Simulation summary

r2SCANh predicts that LiCaFeF6 in P-31c has a computed least direct gap of 4.59 eV, a density of 3.27 g/cm³ and an energy above competing phases of -5 meV/atom. HSE predicts that Sc2O2S in P63/mmc, no. 194 has a computed least direct gap of 3.79 eV. HSE gives Ga2Te5 in I4/m a computed least direct gap of 1.55 eV. Experimentally, Ga2Te5 (I4/m) has a smallest direct gap of 1.36 eV (film, optical absorption corrected for scattering). HSE gives hexagonal CaAl2O4 a computed least direct gap of 5.99 eV. HSE gives Y2MnS4 in Cmc21 a computed least direct gap of 2.24 eV. HSE predicts that Ra2NF in R-3m has a computed least direct gap of 1.81 eV. HSE gives IrPS in P213, no. 198 a computed least direct gap of 3.21 eV, a density of 9.46 g/cm³ and an energy above competing phases of 13 meV/atom. In the lab, IrPS (pyrite type) shows a density of 9.4 g/cm³ (298 K, X-ray density). HSE predicts that SrCd2As2 in P-3m1, no. 164 has a computed least direct gap of 0.93 eV.